DFT results

Crystal  Space group  Case  Theory  Remark  Result  experiment
wurtzite aluminum nitride  P63mc  in the unit cell of GaN  DFT-LDA  -  theoretical band gap 3.81 eV  unstrained AlN (2H, P63mc): band gap 6.2 eV (direct)
MoSeTe  -  sheet  DFT (PBEsol)  -  hole mass (harmonic mean over directions) 0.690 m_e  -
trigonal NaSbTe2  P3m1  -  GW (G₀W₀@PBE)  -  theoretical smallest direct gap 0.610 eV  NaSbTe2 (alloy, Fm-3m): band gap 0.47 eV
rhombohedral Co3NiSi4  R3  -  DFT (PBE)  -  density of states within about 0.2 eV of the Fermi level 0.393 states/eV per atom  -
γ-tin(IV) nitride  -  -  PBE+D3  doubtful: it includes the strain energy of another functional's geometry  energy relative to the P31c structure -131.5 meV/atom  -
monoclinic Pd3Co3Si2Ge  Pm  shear strain of +6.75% between the [001] and [010] directions  DFT-LDA  -  density of states within about 0.2 eV of the Fermi level 0.852 states/eV per atom; spin polarisation near the Fermi level -36.41 %; largest spin moment on one atom 0.850 μB  -
PbTiO3  R3m  -  AM05  -  volume 12.4 Å³/atom  PbTiO3 (P4mm): volume 12.63 Å³/atom (diffraction)
Ru2PtNi  Pmmm  -  DFT-LDA  -  density of states within about 0.2 eV of the Fermi level 1.462 states/eV per atom; mean Fermi velocity 2.891 10⁵ m/s  -